Formula; Space group; Case; measured; Functional; Remark; Result
orthorhombic CuZn2Al; Pmmn; -; -; r2SCAN+rVV10; -; density of states N(E) averaged over approximately EF ± 0.2 eV 0.203 states/eV per atom
cubic Ta3Ir; Pm-3n; -; -; HSE06 hybrid DFT; -; "density of states N(E) averaged over approximately EF ± 0.2 eV 0.210 states/eV per atom; arithmetic mean of the Voigt and Reuss shear moduli 145.2 GPa; E_Hill 368.4 GPa; elastic stiffness coefficient c11 542.3 GPa; elastic stiffness coefficient c12 126.4 GPa; elastic stiffness coefficient c44 113.8 GPa"
tetragonal Hf2Pt3; I4/mmm; -; -; r2SCAN meta-GGA; -; density of states N(E) averaged over approximately EF ± 0.2 eV 0.402 states/eV per atom
tetragonal YAuNiGe2; I-4m2; -; -; OFR2; -; density of states N(E) averaged over approximately EF ± 0.2 eV 0.416 states/eV per atom
tetragonal Sr2BaAl; P4mm; cell parameters taken from Sr2CaAl; -; HISS; -; "density of states N(E) averaged over approximately EF ± 0.2 eV 0.559 states/eV per atom; Fermi velocity averaged over the Fermi surface 3.468 10⁵ m/s"
L12 CrNi3; Pm-3m; +2% uniaxial strain along [001]; -; r2SCAN meta-GGA; -; "density of states N(E) averaged over approximately EF ± 0.2 eV 1.055 states/eV per atom; Fermi velocity averaged over the Fermi surface 2.161 10⁵ m/s; spin polarization near EF 80.38 %; largest local spin magnetic moment μ_spin 2.679 μ_B; total energy per atom referenced to zero strain 1.752 meV/atom; σ (uniaxial, tension positive) 2.942 GPa"
trigonal TiNbNi2Zn2; P-3m1; +2% uniaxial deformation along [1-100]; -; GGA-PBEsol; -; "density of states N(E) averaged over approximately EF ± 0.2 eV 0.437 states/eV per atom; total energy per atom referenced to zero strain 3.725 meV/atom; σ (uniaxial, tension positive) 4.505 GPa"
ZrNb2W3; P4/mmm; -; -; SCAN+rVV10; -; density of states N(E) averaged over approximately EF ± 0.2 eV 0.949 states/eV per atom
tetragonal WRu4Al3; P4/mmm; -; -; HSE06 hybrid DFT; -; density of states N(E) averaged over approximately EF ± 0.2 eV 0.210 states/eV per atom
Zr2GaSb3; P-4m2; -; -; HSE06 hybrid DFT; -; density of states N(E) averaged over approximately EF ± 0.2 eV 0.290 states/eV per atom
tetragonal Cr4C5; I4/m; -; -; HSE06 hybrid DFT; -; density of states N(E) averaged over approximately EF ± 0.2 eV 0.457 states/eV per atom
tetragonal Sc4P3Se; I4/mmm; -; -; vdW-DF; -; density of states N(E) averaged over approximately EF ± 0.2 eV 0.249 states/eV per atom
trigonal Lu2CuAl3; P3m1; -; -; rev-vdW-DF2; -; density of states N(E) averaged over approximately EF ± 0.2 eV 0.478 states/eV per atom
epsilon-Ag3Sn; Pmmn; biaxial ε∥ = -2%, (001) plane; -; WC; -; density of states N(E) averaged over approximately EF ± 0.2 eV 0.287 states/eV per atom
MnP-type PdSi; Pnma; -3.6% biaxial strain in the (100) plane, other dimensions held; -; r2SCAN meta-GGA; -; "density of states N(E) averaged over approximately EF ± 0.2 eV 0.255 states/eV per atom; total energy per atom referenced to zero strain 49.50 meV/atom; mean biaxial stress (tension positive) -16.22 GPa"
orthorhombic VAl; Cmcm; -; -; DFT-LDA; -; "density of states N(E) averaged over approximately EF ± 0.2 eV 0.669 states/eV per atom; Fermi velocity averaged over the Fermi surface 2.867 10⁵ m/s"
CaLaPd; I4mm; -; -; HSE06 hybrid DFT; -; "density of states N(E) averaged over approximately EF ± 0.2 eV 0.784 states/eV per atom; Fermi velocity averaged over the Fermi surface 3.950 10⁵ m/s"
tetragonal Sc2RuPt; P4/mmm; (100)-plane biaxial strain: +3%, cell clamped out of plane; -; DFT-LDA; doubtful; "density of states N(E) averaged over approximately EF ± 0.2 eV 0.253 states/eV per atom; Fermi velocity averaged over the Fermi surface 5.060 10⁵ m/s"
tetragonal LaPtAlSi2; I4mm; -; -; r2SCAN+D3(BJ)-ATM; -; density of states N(E) averaged over approximately EF ± 0.2 eV 0.322 states/eV per atom
orthorhombic V2Ru5Ir; Amm2; -; -; DFT-LDA; -; density of states N(E) averaged over approximately EF ± 0.2 eV 1.329 states/eV per atom
Ca4AuCu; I422; -1% biaxial strain in the (001) plane; -; HSE06 hybrid DFT; -; "density of states N(E) averaged over approximately EF ± 0.2 eV 0.579 states/eV per atom; total energy per atom referenced to zero strain 0.961 meV/atom; mean biaxial stress (tension positive) -0.700 GPa"
tetragonal PdNi2Ga; P4/mmm; (110)-plane biaxial strain: +1.6%, cell clamped out of plane; -; HSE06 hybrid DFT; doubtful: it relaxed to a cell whose proportions differ from the given one's by over 8%; "density of states N(E) averaged over approximately EF ± 0.2 eV 0.264 states/eV per atom; spin polarization near EF 5.51 %; largest local spin magnetic moment μ_spin 0.814 μ_B; total energy per atom referenced to zero strain 6.965 meV/atom; mean biaxial stress (tension positive) 5.176 GPa"
Y4AsBiSb2; Cmmm; -3.6% biaxial strain in the (001) plane, other dimensions held; -; OFR2; -; "density of states N(E) averaged over approximately EF ± 0.2 eV 0.139 states/eV per atom; total energy per atom referenced to zero strain 42.26 meV/atom; mean biaxial stress (tension positive) -7.024 GPa"
Cu3Si; Pmm2; -; -; HISS; -; "density of states N(E) averaged over approximately EF ± 0.2 eV 0.201 states/eV per atom; Fermi velocity averaged over the Fermi surface 11.55 10⁵ m/s"
hexagonal TaCu3; P-6m2; -; -; DFT-LDA; -; "density of states N(E) averaged over approximately EF ± 0.2 eV 0.518 states/eV per atom; Fermi velocity averaged over the Fermi surface 5.491 10⁵ m/s"
cubic BaWF6; Fm-3m; +2% [001] uniaxial strain, lateral dimensions fixed; -; GGA-PBEsol; doubtful: the average over energy may be far from the value at the Fermi level itself, and can even change the other way; density of states N(E) averaged over approximately EF ± 0.2 eV 1.933 states/eV per atom
rock-salt tantalum(IV) carbide; -; +4.5% uniaxial deformation along [110]; unstrained TaC (Fm-3m): plasma energy = 7.9 eV (fit to optical phase data); DFT-LDA; -; "density of states N(E) averaged over approximately EF ± 0.2 eV 0.317 states/eV per atom; Fermi velocity averaged over the Fermi surface 9.278 10⁵ m/s; direction-averaged Drude plasma frequency 8.180 eV; ⟨ρλ⟩ (orientational average) 6.992 10⁻¹⁶ Ω m²; σ (uniaxial, tension positive) 20.79 GPa"
Zr4AuIn3; P4/mmm; -; -; HSE06 hybrid DFT; -; density of states N(E) averaged over approximately EF ± 0.2 eV 0.497 states/eV per atom
rhombohedral Mo2WB6; R-3m; -; -; AM05; -; density of states N(E) averaged over approximately EF ± 0.2 eV 0.348 states/eV per atom
Ge3C; R3m; -1.5% uniaxial strain along [11-20]; -; HISS; -; density of states N(E) averaged over approximately EF ± 0.2 eV 0.052 states/eV per atom
orthorhombic Ti3Co; Immm; -; -; AM05; -; "density of states N(E) averaged over approximately EF ± 0.2 eV 1.196 states/eV per atom; Fermi velocity averaged over the Fermi surface 2.414 10⁵ m/s"
monoclinic ZrTiSe2Te2; P2/m; -; -; HSE12; -; density of states N(E) averaged over approximately EF ± 0.2 eV 0.094 states/eV per atom